Simulation summary

r²SCAN gives CuZr (space group Cm) ([001] axis strained uniaxially by -1.5%) a lattice constant a of 6.598 Å, a lattice constant b of 8.269 Å, a lattice constant c of 5.194 Å, a density of 7.418 g/cm³, a mean distance to the nearest neighbour of 2.628 Å and a shortest distance from Zr to its first shell of neighbours of 2.638 Å. In experiments on unstrained CuZr (amorphous, metallic glass), the density is 7.33 g/cm³.
r²SCAN+D3(BJ) gives C6H18N8O6S2 (space group P-1) a lattice constant a of 6.916 Å, a lattice constant b of 7.127 Å, a lattice constant c of 7.817 Å, a density of 1.686 g/cm³ and a mean distance to the nearest neighbour of 1.110 Å.
r²SCAN gives Ca4Zr3TiO12 (space group P4/mmm) (at 2 GPa) a lattice constant a of 4.050 Å, a lattice constant c of 16.11 Å, a density of 4.233 g/cm³, a mean distance to the nearest neighbour of 2.158 Å and a mean distance from the Ca site to its 12 nearest neighbours of 2.860 Å.
HSE06+D3 gives C16H11N3 (space group P-1) a lattice constant a of 8.471 Å, a lattice constant b of 8.759 Å, a lattice constant c of 8.919 Å, a density of 1.386 g/cm³, a mean distance to the nearest neighbour of 1.159 Å and a shortest distance from H to its first shell of neighbours of 1.078 Å.
HSE predicts that double perovskite Ca3WO6 (at 1.5 GPa) has a lattice constant a of 5.523 Å, a lattice constant b of 5.802 Å, a lattice constant c of 9.688 Å, a density of 5.193 g/cm³, a mean distance to the nearest neighbour of 2.032 Å and a shortest distance from O to its first shell of neighbours of 1.909 Å. In experiments on Ca3WO6 (P21/c), a = 5.546, b = 5.809 Å (powder X-ray diffraction, on the paper's own axes).
HSE06+D3 gives C7H5P (space group Pc) (at 0.5 GPa) a lattice constant a of 3.902 Å, a lattice constant b of 5.701 Å, a lattice constant c of 13.79 Å, a density of 1.305 g/cm³, a mean distance to the nearest neighbour of 1.163 Å and a shortest distance from C to its first shell of neighbours of 1.067 Å.
r²SCAN predicts that K2MnS2 (space group Ibam) ([100] axis strained uniaxially by +1.5%) has a lattice constant a of 6.967 Å, a lattice constant b of 12.59 Å, a lattice constant c of 6.249 Å, a density of 2.390 g/cm³, a mean distance to the nearest neighbour of 2.731 Å and a shortest distance from S to its first shell of neighbours of 2.442 Å. Experimentally, K2MnS2 (Ibam) has a = 6.932, b = 12.636, c = 6.179 Å (diffraction, on the paper's own axes).
r²SCAN predicts that Al3Mo2Cu (space group P4/mmm) (-2% biaxial strain in the (001) plane) has a lattice constant a of 3.216 Å, a lattice constant c of 8.368 Å, a density of 6.454 g/cm³, a mean distance to the nearest neighbour of 2.626 Å, a shortest distance from Mo to its first shell of neighbours of 2.556 Å and a longest distance from Mo to its first shell of neighbours of 2.906 Å.
r²SCAN gives Y3Cu2Pd2Ga4 (space group Cm) (biaxial ε_∥ = +3%, (001) plane) a lattice constant a of 16.19 Å, a lattice constant b of 4.271 Å, a lattice constant c of 6.731 Å, a density of 7.089 g/cm³, a mean distance to the nearest neighbour of 2.663 Å and a shortest distance from Pd to its first shell of neighbours of 2.547 Å.
r²SCAN gives WIn2OF5 (space group I4mm) (at 3 GPa) a lattice constant a of 5.790 Å, a lattice constant c of 8.730 Å, a density of 5.951 g/cm³, a mean distance to the nearest neighbour of 2.102 Å, a shortest distance from O to its first shell of neighbours of 1.739 Å and a longest distance from O to its first shell of neighbours of 1.739 Å.
HSE06+D3 gives BiN2F5 (space group Immm) (+1.5% biaxial strain in the (100) plane) a lattice constant a of 4.268 Å, a lattice constant b of 7.747 Å, a lattice constant c of 9.160 Å, a density of 3.640 g/cm³, a mean distance to the nearest neighbour of 1.765 Å and a shortest distance from Bi to its first shell of neighbours of 1.957 Å.
HSE06+D3 gives C12H12N2Te2 (space group P-1) a lattice constant a of 6.778 Å, a lattice constant b of 7.741 Å, a lattice constant c of 7.721 Å, a density of 2.219 g/cm³ and a mean distance to the nearest neighbour of 1.216 Å.
r²SCAN+rVV10 gives W2CrSe4Te2 (space group P3m1) (biaxial ε_∥ = -0.75%, (0001) plane) a lattice constant a of 3.326 Å, a lattice constant c of 20.85 Å, a density of 8.236 g/cm³, a mean distance to the nearest neighbour of 2.555 Å, a shortest distance from Cr to its first shell of neighbours of 2.589 Å and a longest distance from Cr to its first shell of neighbours of 2.589 Å.
HSE06+D3 gives C6H2F4O2 (space group P21/c) (at 0.5 GPa) a lattice constant a of 6.554 Å, a lattice constant b of 4.635 Å, a lattice constant c of 10.09 Å, a density of 2.094 g/cm³, a mean distance to the nearest neighbour of 1.240 Å and a shortest distance from H to its first shell of neighbours of 0.985 Å.
r²SCAN+rVV10 predicts that Ti2ZrSe5Te (space group P3m1) has a lattice constant a of 3.675 Å, a lattice constant c of 18.66 Å, a density of 5.399 g/cm³, a mean distance to the nearest neighbour of 2.624 Å, a shortest distance from Se to its first shell of neighbours of 2.535 Å and a longest distance from Se to its first shell of neighbours of 2.673 Å.
HSE06+D3 predicts that Hf3Br2Cl4 (space group P3m1) has a lattice constant a of 3.355 Å, a lattice constant c of 20.69 Å, a density of 6.891 g/cm³, a mean distance to the nearest neighbour of 2.607 Å, a shortest distance from Br to its first shell of neighbours of 2.685 Å and a longest distance from Br to its first shell of neighbours of 2.686 Å.
r²SCAN+D3(BJ) gives V3Se2Te4 (space group P3m1) (moments aligned ferromagnetically) a lattice constant a of 3.513 Å, a lattice constant c of 20.68 Å, a density of 6.168 g/cm³ and a mean distance to the nearest neighbour of 2.637 Å.
r²SCAN predicts that La4Cu4O4SSe3 (space group P4mm) ([110] axis strained uniaxially by -0.8%) has a lattice constant a of 5.694 Å, a lattice constant c of 8.767 Å, a density of 6.677 g/cm³, a mean distance to the nearest neighbour of 2.391 Å, a shortest distance from La to its first shell of neighbours of 2.359 Å and a longest distance from La to its first shell of neighbours of 2.378 Å.
r²SCAN+D3(BJ) predicts that Hf5Se9Te (space group P3m1) (-2% biaxial strain in the (0001) plane) has a lattice constant a of 3.687 Å, a lattice constant c of 31.61 Å, a density of 7.722 g/cm³, a mean distance to the nearest neighbour of 2.660 Å, a shortest distance from Hf to its first shell of neighbours of 2.624 Å and a longest distance from Hf to its first shell of neighbours of 2.857 Å.
r²SCAN gives Sc2Cu2Al2InSn (space group Cmmm) a lattice constant a of 8.231 Å, a lattice constant b of 8.320 Å, a lattice constant c of 4.152 Å, a density of 5.893 g/cm³, a mean distance to the nearest neighbour of 2.895 Å and a shortest distance from Sc to its first shell of neighbours of 2.924 Å.
r²SCAN predicts that Ti3NbC2N2 (space group R3m) has a lattice constant a of 3.060 Å, a lattice constant c of 29.96 Å, a density of 5.917 g/cm³, a mean distance to the nearest neighbour of 2.143 Å, a shortest distance from Nb to its first shell of neighbours of 2.182 Å and a longest distance from Nb to its first shell of neighbours of 2.228 Å.
GGA-PBEsol predicts that Fe3B (space group Pnma) ([001] axis strained uniaxially by +0.5%) has a lattice constant a of 5.238 Å, a lattice constant b of 6.513 Å, a lattice constant c of 4.342 Å, a density of 7.998 g/cm³, a mean distance to the nearest neighbour of 2.045 Å and a shortest distance from B to its first shell of neighbours of 2.030 Å. Measurements on Fe3B (Pnma) find a = 5.43, b = 6.66, c = 4.45 Å (polycrystal, X-ray and electron diffraction, on the paper's own axes). Measurements on unstrained Fe3B (tetragonal, I-4) find a density of 7.3 g/cm³.
r²SCAN gives CaCu3PdZn2 (space group Fmm2) (biaxial ε_∥ = -1.6%, (001) plane) a lattice constant a of 4.923 Å, a lattice constant b of 9.130 Å, a lattice constant c of 9.266 Å, a density of 7.463 g/cm³, a mean distance to the nearest neighbour of 2.521 Å and a shortest distance from Pd to its first shell of neighbours of 2.548 Å.
HSE06+D3 gives Bi4Te4SeS (space group P2/m) a lattice constant a of 7.385 Å, a lattice constant b of 4.262 Å, a lattice constant c of 10.47 Å, a density of 7.549 g/cm³, a mean distance to the nearest neighbour of 3.020 Å and a β of the conventional cell of 103.5 °.